{"formula": "InGaZnO4", "sg": "R3m", "case": "-1% uniaxial strain along [0001]", "experimental value": "unstrained InGaZnO4 (R-3m): band gap = 3.5 eV (single crystal)", "xc": "DFT (LDA)", "computed band gap [eV]": 1.26}
{"formula": "MgCd3Te4", "sg": "R3m", "xc": "DD-RSH-CAM", "computed band gap [eV]": 2.16}
{"formula": "WMo2B2", "sg": "P4/mbm, #127", "xc": "PBEsol+DMFT", "computed band gap [eV]": 0.00}
{"formula": "RbC2N2Br", "sg": "C2/m, #12", "case": "(001)-plane biaxial strain: -1.5%", "xc": "DSH", "computed band gap [eV]": 9.39}
{"formula": "Mg2SrPAs", "sg": "P3m1, #156", "xc": "TASK", "computed band gap [eV]": 2.43}
{"formula": "CuAg2AsSe4", "sg": "I-4, #82", "xc": "DFT-HSE06", "computed band gap [eV]": 0.67}
{"formula": "SrPbHf2O6", "sg": "Imm2", "case": "-1% uniaxial strain along [001]", "xc": "DFT-HSE06", "computed band gap [eV]": 4.66}
{"formula": "GaCoMn2", "sg": "P4mm, #99", "experimental value": "GaCoMn2 (F-43m): band gap = 0 eV (metallic, no gap)", "xc": "SCAN", "computed band gap [eV]": 0.00}
{"formula": "Al2ZnAgY", "sg": "I4mm, #107", "xc": "M11-L", "computed band gap [eV]": 0.00}
{"formula": "cubic MnZrF6", "sg": "Fm-3m", "case": "-1% biaxial strain in the (001) plane", "xc": "DFT-HSE06", "computed band gap [eV]": 5.53}
{"formula": "In2S3", "sg": "C2/m, #12", "experimental value": "In2S3 (β, I41/amd): band gap = 2.0 eV", "xc": "r2SCAN-L", "computed band gap [eV]": 1.22}
{"formula": "Nb4SrBaO12", "sg": "P2/m, #10", "experimental value": "Ba0.5Sr0.5Nb2O6 (alloy, P4bm): optical gap = 3.4 eV (indirect, with tail to 2.6 eV, photoelectrolysis quantum efficiency)", "xc": "BLYP", "computed band gap [eV]": 2.71}
{"formula": "GaAl2P2As", "sg": "Imm2", "xc": "DFT-PBEsol", "computed band gap [eV]": 1.33}
{"formula": "SnZn2Mg2GeO8", "sg": "C2/m, #12", "xc": "DFT (LDA)", "computed band gap [eV]": 2.21}
{"formula": "NbBiO4", "sg": "Cmc21, #36", "case": "+2.25% uniaxial deformation along [010]", "experimental value": "unstrained NbBiO4 (phase not stated): band gap = 2.6 eV", "xc": "DFT-HSE06", "computed band gap [eV]": 3.69}
{"formula": "BiYNa2Te4", "sg": "P2/m, #10", "case": "(100)-plane biaxial strain: -1%", "xc": "WC", "computed band gap [eV]": 1.40}